* Pt3Ti (Pmmn, #59): r²SCAN volume 15.2 Å³ per atom [expt.: Pt3Ti (P-3m1): volume 14.61 Å³/atom (diffraction)]